| formula | space group | experiment | theory | formation energy [eV per atom] |
|---|---|---|---|---|
| TiSi2 | I41/amd | TiSi2 (Fddd): formation enthalpy -0.554 eV/atom (mass spectrometry) | DFT (r2SCAN) | -0.5 |
| magnesium zinc oxide (Mg$_2$ZnO$_3$) | I4/mmm | - | DFT (r2SCAN) | -2.5 |